{"compound": "orthorhombic CoNiGeSi", "space_group": "Pmn2_1", "method": "DFT-PBEsol", "density of states within about 0.2 eV of the Fermi level [states/eV per atom]": 0.347}
{"compound": "orthorhombic ordered Sn0.125Si0.875", "space_group": "Pmm2", "system": "at 2 GPa", "method": "PET-MAD-S 1.6 (machine-learned potential)", "volume [Å³ per atom]": 21.2}
{"compound": "tetragonal ordered AlP0.2As0.8", "space_group": "I-4m2", "method": "LAK", "hole mass (harmonic mean over directions) [m_e]": 0.304}
{"compound": "monoclinic ordered CsGeBr1.5I1.5", "space_group": "Cm", "system": "-2.4% biaxial strain in the (001) plane", "method": "DFT-PBEsol", "volume [Å³ per atom]": 36.0}
{"compound": "orthorhombic ordered Hf0.25Zr0.25Ti0.5Se2", "space_group": "Pmm2", "system": "+1.8% shear strain between [100] and [010]", "method": "PET-MAD-S 1.6+D3(BJ) (machine-learned potential)", "energy relative to the unstrained cell [meV/atom]": 0.818, "shear stress [GPa]": 0.588}
{"compound": "A15 Mo3Ir", "system": "-0.75% biaxial strain in the (110) plane", "method": "PET-OMat-S (machine-learned potential)", "volume [Å³ per atom]": 15.4}
{"compound": "monoclinic ordered In0.5Ga0.5As0.5P0.5", "space_group": "Cm", "system": "-1% biaxial strain in the (010) plane", "method": "HSE06@PBE", "calculated smallest direct gap [eV]": 0.895}
{"compound": "anatase HfO2", "space_group": "I41/amd", "method": "DFT-PBE", "volume [Å³ per atom]": 14.3, "experiment": "HfO2 (P21/c): volume 11.53 Å³/atom (diffraction)"}
{"compound": "CoAgTe4", "space_group": "P2/m", "method": "rev-vdW-DF2", "formation energy [eV per atom]": -0.10}
{"compound": "cubic double perovskite Sr2CrReO6", "system": "+3% biaxial strain in the (111) plane, other dimensions held", "method": "CHGNet 0.3.0 (machine-learned potential)", "energy relative to the unstrained cell [meV/atom]": 17.48, "mean in-plane stress, positive in tension [GPa]": 7.179}
{"compound": "trigonal InGaAlSb3", "space_group": "P3m1", "system": "+0.5% biaxial strain in the (0001) plane", "method": "DFT-PBE", "volume [Å³ per atom]": 32.5}
{"compound": "PdCoNi6", "space_group": "P4/mmm", "method": "PW91", "magnetic moment [μB per atom]": 0.74}
{"compound": "orthorhombic Ta2O5", "space_group": "Pmm2", "system": "-2% biaxial strain in the (001) plane", "method": "DFT (r2SCAN)", "lattice constant a [Å]": 3.763, "lattice constant b [Å]": 7.187, "lattice constant c [Å]": 6.285, "density [g/cm³]": 8.634, "mean distance to the nearest neighbour [Å]": 1.917, "shortest distance from O to its first shell of neighbours [Å]": 1.899, "experiment": "unstrained Ta2O5 (phase not stated): density 8.2 g/cm³ (given as specific gravity)"}
{"compound": "monoclinic ordered ZrSi0.75Ge0.25", "space_group": "P2/m", "method": "PET-MAD-S 1.6 (machine-learned potential)", "formation energy [eV per atom]": -0.58}
{"compound": "rhombohedral RhCo", "space_group": "R-3m", "system": "+1% uniaxial strain along [11-20]", "method": "DFT-PBE", "lattice constant c [Å]": 12.72, "density [g/cm³]": 10.38, "mean distance to the nearest neighbour [Å]": 2.616, "shortest distance from Rh to its first shell of neighbours [Å]": 2.616, "longest distance from Rh to its first shell of neighbours [Å]": 2.675, "mean transverse strain [%]": -0.262}
{"compound": "ordered GeS0.25Se0.25Te0.5", "system": "2D sheet, +2% biaxial strain in its plane", "method": "HSE06@PBE", "calculated band gap [eV]": 0.98}
{"compound": "orthorhombic Sb2WO6", "space_group": "Aea2", "system": "+2% biaxial strain in the (010) plane", "method": "PET-OMat-S (machine-learned potential)", "remark": "doubtful: it relaxed to a cell whose proportions differ from the given one's by over 8%", "energy relative to the unstrained cell [meV/atom]": 5.263, "mean in-plane stress, positive in tension [GPa]": 2.671}
{"compound": "triclinic CrPt2CoO4", "space_group": "P-1", "system": "+1.6% biaxial strain in the (010) plane", "method": "DFT-PBEsol", "volume [Å³ per atom]": 10.6}
{"compound": "tetragonal AgInSn", "space_group": "I4mm", "method": "MACE-MPA-0 (machine-learned potential)", "volume [Å³ per atom]": 24.0}
{"compound": "tetragonal PbHfO3", "space_group": "P4mm", "method": "DFT (r2SCAN)", "remark": "doubtful: it includes the strain energy of another functional's geometry", "formation energy [eV per atom]": -2.74}
{"compound": "trigonal WTaS3Se", "space_group": "P3m1", "method": "DFT-PBE", "remark": "doubtful: it includes the strain energy of another functional's geometry", "formation energy [eV per atom]": -0.87}
{"compound": "tetragonal LuAgOS", "space_group": "I-4m2", "method": "SevenNet-0 (machine-learned potential)", "remark": "without LO-TO splitting", "highest zone-center phonon [cm⁻¹]": 377}
{"compound": "PbS", "system": "2D sheet, on the lattice of PbSe", "method": "DFT (LDA)", "lowest optical phonon at the zone centre (negative if imaginary) [cm⁻¹]": -47.18}
{"compound": "Fe3CoPtNi", "space_group": "P4mm", "system": "-1% biaxial strain in the (001) plane", "method": "DFT-PBEsol", "lattice constant a [Å]": 2.614, "lattice constant c [Å]": 10.27, "density [g/cm³]": 11.36, "mean distance to the nearest neighbour [Å]": 2.472, "shortest distance from Ni to its first shell of neighbours [Å]": 2.470, "longest distance from Ni to its first shell of neighbours [Å]": 2.614}
{"compound": "tetragonal ordered Mg0.5Zn0.5O", "space_group": "P4/mmm", "system": "-3% biaxial strain in the (001) plane", "method": "PET-OMat-S+D3(BJ) (machine-learned potential)", "volume [Å³ per atom]": 9.3}
{"compound": "tetragonal C", "space_group": "P4_32_12", "method": "DFT (LDA)", "energy relative to the R-3 structure [meV/atom]": 71.01}
{"compound": "tetragonal Ba2ZrSi2O8", "space_group": "P4bm", "system": "+3% biaxial strain in the (001) plane", "method": "DFT-PBE", "strain normal to the (001) plane [%]": -3.294}
{"compound": "MnTiO3", "space_group": "R3c", "system": "at 2 GPa", "method": "DFT (r2SCAN)", "volume [Å³ per atom]": 10.6, "experiment": "MnTiO3 (R-3) at ambient pressure: volume 10.89 Å³/atom (diffraction)"}
{"compound": "trigonal YAlBN3", "space_group": "P3m1", "method": "PET-OMat-S (machine-learned potential)", "volume [Å³ per atom]": 11.5}
{"compound": "tetragonal FeRh2Pd", "space_group": "P4mm", "method": "LDA (VWN)", "density of states within about 0.2 eV of the Fermi level [states/eV per atom]": 1.502, "mean Fermi velocity [10⁵ m/s]": 2.671, "spin polarisation near the Fermi level [%]": -4.31, "largest spin moment on one atom [μB]": 2.798}
{"compound": "hexagonal Zr6GaSn", "space_group": "P-6m2", "system": "-1% biaxial strain in the (0001) plane", "method": "DFT-PBE", "lattice constant a [Å]": 6.162, "lattice constant c [Å]": 5.164, "density [g/cm³]": 7.193, "mean distance to the nearest neighbour [Å]": 3.047, "shortest distance from Ga to its first shell of neighbours [Å]": 3.081, "longest distance from Ga to its first shell of neighbours [Å]": 3.117}
{"compound": "BaSrTi2O6", "space_group": "Pmm2", "system": "+1.6% uniaxial strain along [001]", "method": "SCAN", "calculated smallest direct gap [eV]": 2.714, "experiment": "BaSrTi2O6 (alloy, Pm-3m): smallest direct gap 3.96 eV (film, optical transmittance)"}